| Crystal | Symmetry | System | Method | Remark | Result | lab value |
|---|---|---|---|---|---|---|
| Hf3 N1 Si1 | - | (110)-oriented slab, about 10 Å thick, orientation given in the ordered crystal's axes, with zirconium in place of the outermost hafnium | DFT-r2SCAN | - | average DOS within approximately ±0.2 eV of the Fermi level 0.748 states/eV per atom | - |
| triclinic O12 Y4 Zr3 | #2 | - | DFT-PBEsol | - | calculated largest E<sub>g</sub> near the Fermi energy 4.178 eV; calculated HOMO-LUMO gap 4.178 eV | - |
| orthorhombic Al3 As2 Ga3 Sb4 | #25 | neutral Al vacancy (next to 2 As and 2 Sb), vs. pure elements, 24 atoms/cell | PET-MAD-S 1.6 (machine-learned potential) | - | defect formation energy 2.9 eV | - |
| orthorhombic Cu2 Ge1 S3(010) slab | #44 | 11.0 Å slab | DFT-r2SCAN | - | conduction band minimum below the vacuum level 4.7 eV | - |
| chalcopyrite MgSiP<sub>2</sub> | - | Be on the Mg site, 1 out of 10 | DFT-HSE06 | doubtful: it includes the strain energy of another functional's geometry | substitution energy E<sub>sub</sub> 0.9 eV | - |
| orthorhombic Ni1 Pd3 Zn2 | #65 | - | DFT-r2SCAN | - | average DOS within approximately ±0.4 eV of the Fermi level 0.530 states/eV per atom; spin polarisation of the electronic states near the Fermi level -51.65 %; maximum spin magnetic moment on a single atom 0.764 Bohr magnetons | - |
| rhombohedral Al2 As5 Ga4 P1 | #146 | - | DFT-r2SCAN | - | calculated largest E<sub>g</sub> near the Fermi energy 1.291 eV; calculated HOMO-LUMO gap 1.291 eV | - |
| tetragonal La1 Pt2 Zn2 | #139 | - | DFT-HSE06 | - | formation energy -0.9 eV/atom | - |
| OsOF3 | Cmcm | - | rev-vdW-DF2 | doubtful | average DOS within approximately ±0.2 eV of the Fermi level 0.151 states/eV per atom | - |
| trigonal Al2 N6 Ti5 V3 | #156 | Bi on the Ti site (site 2 of 5), 20% Bi doping | WC | - | average DOS within approximately ±0.4 eV of the Fermi level 0.430 states/eV per atom | - |
| β-V2O5 | P21/m | Ir substituting for V (4-fold site), 1 in 8 | r2SCAN+D3(BJ) | - | cell length a 6.269 angstrom; unit-cell parameter b 3.610 angstrom; length of lattice vector c 7.048 angstrom; average of the 4 shortest interatomic distances from the doping site 1.895 angstrom; change in cell volume per atom 1.573 % | - |
| rhombohedral B2 O6 Pt1 Sr1 | #148 | Co on the B site, 1 out of 8 | WC | - | total spin moment per cell 4 Bohr magnetons; maximum spin magnetic moment on a single atom 2.774 Bohr magnetons | - |
| MgInBr3 | Pnma | (001) surface, 7.6 Å film | HSE06@PBE | - | IP 6.6 eV | - |
| orthorhombic B1 Ga2 N3(100) slab | #44 | 7.4 Å slab | DFT-HSE06 | - | conduction band minimum below the vacuum level 3.1 eV | - |
| hexagonal Au1 Hf4 N2 Zn1 | #187 | - | PET-MAD-S 1.6 (machine-learned potential) | - | lowest optical phonon frequency at Γ (imaginary shown as negative) 43.74 1/cm | - |
| rhombohedral C2 Nb2 Ta1(11-20) slab | #166 | 9.4 Å slab | DFT-PBEsol | - | E<sub>surf</sub> 3.5 J m-2 | - |
| monoclinic Mo1 S2 Se2 V1 | #6 | neutral Se vacancy (site 3 of 4), 24-atom simulation cell | r2SCAN+D3(BJ) | - | average DOS within approximately ±0.4 eV of the Fermi level 0.198 states/eV per atom; spin polarisation of the electronic states near the Fermi level 8.38 %; total spin moment per cell 1.868 Bohr magnetons; maximum spin magnetic moment on a single atom 0.696 Bohr magnetons | - |
| trigonal Mo1 Se2 Te2 W1 | #164 | vanadium on the W site, 1 out of 6 | DFT (LDA) | doubtful | total spin moment per cell 0.015 Bohr magnetons; maximum spin magnetic moment on a single atom 0.008 Bohr magnetons | - |
| orthorhombic Cd2 O5 Zn3 | #44 | Ag on the Cd site, 1 out of 6 | DFT-HSE06 | - | calculated largest E<sub>g</sub> near the Fermi energy 1.030 eV; calculated HOMO-LUMO gap 1.030 eV; total spin moment per cell 1 Bohr magnetons; maximum spin magnetic moment on a single atom 0.380 Bohr magnetons | Cd0.4Zn0.6O (alloy, wurtzite, P63mc): optical gap = 2.95 eV (direct, electrodeposited polycrystalline film, optical transmission) |
| monoclinic K1 Te5 Tl1 | #8 | neutral Te interstitial, 28-atom simulation cell | DFT-HSE06 | doubtful | average DOS within approximately ±0.4 eV of the Fermi level 0.154 states/eV per atom | - |
| tetragonal perovskite BaTiO<sub>3</sub> | - | - | ωB97X | - | calculated largest E<sub>g</sub> near the Fermi energy 8.360 eV; calculated HOMO-LUMO gap 8.360 eV | band gap = 3.2 eV |
| Ir1 Mn1 Ta1 Ti1 | - | (110)-oriented slab, ≈9 Å thick, Ir → Pt substitution at the outermost Ir sites | DFT-r2SCAN | - | vacuum work function 4.5 eV | - |
| tetragonal N2 O1 Zr2 | #139 | neutral N vacancy, vs. pure elements, 25 atoms/cell | DFT (LDA) | doubtful: it includes the strain energy of another functional's geometry | defect formation energy 4.3 eV | - |
| orthorhombic Cd1 Cu2 Se2 Te2 Ti1 | #42 | - | DFT-HSE06 | - | calculated E<sub>gap</sub> 1.1 eV | - |
| rhombohedral F6 Hg1 Ni1 | #148 | Ga on the Hg site, 1 out of 4 | DFT-HSE06 | - | calculated largest E<sub>g</sub> near the Fermi energy 1.456 eV; calculated HOMO-LUMO gap 0.000 eV; total spin moment per cell 1 Bohr magnetons; maximum spin magnetic moment on a single atom 0.510 Bohr magnetons | - |
| PtSnV2Se8 | C2/m | sheet, 2 layers | PBEsol+DMFT | doubtful: the cells may differ in a second way, such as a distortion that only some of them made, so their differences needn't come from the stated change | maximum long-time d-shell magnetic moment in the paramagnetic phase 1.041 Bohr magnetons; largest instantaneous d-shell magnetic moment 2.027 Bohr magnetons; quasiparticle mass renormalization 1.991 | - |
| tetragonal Be1 Cd1 Se2 | #122 | - | DFT-PBEsol | - | cell volume per atom 22 Å3/atom | - |
| HfZr3S8 | R-3m | sheet, 3 layers | HSE06+D3 | - | IP 7.0 eV | - |
| Sc5GeS5 | C2/m | - | PET-OMat-S (machine-learned potential) | - | formation energy -1.7 eV/atom | - |
| BaTa4O6 | P4/mmm | K substituting for Ba, 1 in 4 | DFT-r2SCAN | - | cell length a 4.174 angstrom; length of lattice vector c 8.177 angstrom; average of the 12 shortest interatomic distances from the doping site 2.925 angstrom; change in cell volume per atom -0.480 % | - |
| trigonal K1 Li2 Lu1 Sb2(11-20) slab | #164 | 9.2 Å slab | DFT-r2SCAN | - | conduction band minimum below the vacuum level 2.4 eV | - |
| orthorhombic Ba1 Mg2 S3 | #71 | neutral Ba vacancy, vs. pure elements, 30 atoms/cell | DFT-r2SCAN | - | defect formation energy 7.7 eV | - |